Calculated properties

Li2CN2 [R-3m] by TASK -> theoretical E_g,dir^TASK − E_g,fund^TASK 0.92 eV
Mo-Ag-Zn compound MoAgZn8 [P-3m1] by r²SCAN -> net magnetic moment μ 0.00 μB per atom
Bi2OS2 [P4/nmm] by r²SCAN -> effective hole mass m_h* along the direction of largest mass 15.52 m₀, energy separation between the highest and second-highest valence bands at the VBM k-point 0.14 eV, minimum interband spacing to the next-higher band over near-edge electron states 0.00 eV, smallest separation ΔE_min to the next band for near-edge hole states 0.00 eV, r2SCAN hole effective mass averaged in the layer plane 0.16 m₀
CaNiO2 (calcium nickel oxide) [Fd-3m] by r2SCAN+U -> electron effective mass m* 2.62 m₀
CdAlF5 [Immm] by r2SCAN+rVV10 -> mean atomic volume 12.9 Å3/atom
Cd3IBr5 [Pmn21] by HSE06+D3 -> net magnetic moment μ 0.00 μB per atom
BaH2S2 [R-3m] by time-dependent LDA -> energy loss at the strongest EEL peak by time-dependent density functional theory 22.8 eV
HgTiO3 (mercury titanium oxide) [C2/m] by r2SCAN+D4 (remark: without LO-TO splitting) -> highest Γ-point phonon frequency 757 1/cm
TlAl2AsSe6 [P1] by r2SCAN+rVV10 -> calculated density 5.01 g/cm^3, formation energy ΔE_cp relative to the most competing phases 45 meV/atom, E_coh 3.50 eV/atom
ferroelectric RbH2PO4 [Fdd2] by r2SCAN+rVV10 -> net magnetic moment μ 0.00 μB per atom
CaCuSbAs [P4/nmm] by r2SCAN+rVV10 -> mean atomic volume 21.6 Å3/atom
RbK(IO3)2 [R3] by r2SCAN+rVV10, harmonic -> min ω_opt(Γ) (r2SCAN, < 0 if imaginary) 69 1/cm, r2SCAN wavenumber of the highest optical mode at Γ excluding the non-analytical term 799 1/cm, lowest cell-doubling phonon frequency (r2SCAN, negative if imaginary) 30 1/cm, largest imaginary phonon frequency (r2SCAN, given as negative, 0 if none) 0 1/cm, max. phonon freq. (r2SCAN) 824 1/cm, r2SCAN phonon frequency averaged over all modes 288 1/cm
cubic SrSnO3 [Pm-3m] by DD-r2SCANH with spin-orbit coupling -> excess of the smallest direct bandgap over the fundamental bandgap at the DD-r2SCANH level 0.80 eV
Pt3CdIn2 [P6/mmm] by r²SCAN -> r2SCAN resistivity of a square wire of width 8 nm at 300 K 11.0 μΩ cm
KC8 (potassium carbide) [Fmmm] by r²SCAN -> heat of formation -0.05 eV/atom [measured: KC8 (Fddd): formation enthalpy = -32.5 kJ/mol (from graphite and excess metal)]
ThAlH (thorium aluminum hydride) [Cmcm] by r2SCAN+rVV10 -> calculated density 8.00 g/cm^3, formation energy ΔE_cp relative to the most competing phases -12 meV/atom, E_coh 4.69 eV/atom, DOS at E_F 0.21 per eV per atom
Cs2SiAsP [P-1] by r2SCAN+rVV10 -> calculated density 3.98 g/cm^3, formation energy ΔE_cp relative to the most competing phases -1 meV/atom, E_coh 3.23 eV/atom
CaSiS3 [Cmce] by a learned potential, on a structure that the potential relaxed and DFT didn't -> MLIP-relaxed volume (no DFT relaxation) 23.14 Å3/atom, ΔE_f with both energy and relaxation from an ML potential instead of DFT -1.459 eV/atom, ΔE_MLIP vs. competing phases (MLIP-relaxed, not DFT-relaxed) 30 meV/atom
Ac-Pb-Bi compound AcPbBi2 [P4/mmm] by isotropic Eliashberg theory in PBEsol -> superconducting critical temperature T_c from the isotropic Eliashberg equations 3.0 K
Cs4HgTeF4 [P3m1] by r2SCAN with spin-orbit coupling -> VBM spin splitting (r2SCAN) 0.000 meV, valence-band-edge Rashba constant calculated with r²SCAN 0.01 eV Å, conduction-band-edge spin splitting calculated with r²SCAN 31 meV, α_R (CBM, r2SCAN) 1.44 eV Å, fraction of the CBM spin texture along a single axis (r2SCAN) 50 %
NaBiF6 [R-3] by r2SCAN+rVV10 -> heat of formation -2.37 eV/atom
RbTi2N3 [P-3m1], gap: HSE06, wavelength: 589, thickness: 500 by an independent-particle absorption spectrum (r2SCAN, shifted to HSE06's gap) -> theoretical blueshift of the optical absorption onset from the electronic band gap 0.63 eV, polarization anisotropy of the absorption onset 0.22 eV, α at λ = 589 nm 0.00 per μm, photovoltaic efficiency limit for an absorber thickness of 500 nm 9.7 %, refractive index n (λ = 589 nm) 3.40, birefringence at 589 nm 0.862
CsVTeO6 [Ima2] by HSE (remark: without LO-TO splitting) -> highest Γ-point phonon frequency 1059 1/cm
cubic BaZrO3 [Pm-3m] by Pollmann-Büttner model on r2SCAN+rVV10, with the ions' screening -> direct-exciton E_B with ionic screening included 0.0057 eV, radius of the direct exciton with lattice screening 15.0 Å
Ta2Ru3RhB4 (tantalum ruthenium rhodium boride) [P1] by r²SCAN -> degree of current spin polarization (negative when minority-spin dominated) -37 %, ħω_p (minimum over directions) 1.28 eV, max. eigenvalue of the ω_p tensor 1.94 eV, resistivity–MFP product 28.2 10⁻¹⁶ Ω m², best-axis resistivity scaling figure of merit ρ_0 × λ 20.0 10⁻¹⁶ Ω m², highest ρλ among the transport axes 43.9 10⁻¹⁶ Ω m²
K2SiTe3 [Cmc21] by r2SCAN+rVV10 -> mean atomic volume 42.2 Å3/atom
ZnCN2 [I-4m2] by HSE -> mean atomic volume 13.3 Å3/atom [measured: ZnCN2 (I-42d): volume = 13.16 Å³/atom (293 K, diffraction)]
Ca-Zn compound CaZn [Cmcm] by anisotropic Eliashberg theory in PBEsol -> anisotropic Eliashberg T_c 0.2 K
KLaSiS4 [P21] by r²SCAN -> maximum electromechanical coupling coefficient k_t² 11.2 %, d_33,max 19.4 pC/N, e_33,max 0.84 C/m2, max. clamped-film piezoelectric constant e31,f 0.33 C/m2, largest g_33 over all crystal orientations 139.5 mV m/N, highest thin-film figure of merit for energy harvesting (e31,f²/ε) 1.3 GPa
NaTlO2 (sodium thallium oxide) [R-3m] by HSE -> mean atomic volume 13.4 Å3/atom
CrSeBr [Pmmn] by r²SCAN -> calculated density 4.64 g/cm^3, formation energy ΔE_cp relative to the most competing phases 5 meV/atom, E_coh 3.40 eV/atom
Ag2TeI6 [P-31m] by r2SCAN+D4 -> energy separation between the VBM and the opposite-spin valence band edge 0.00 eV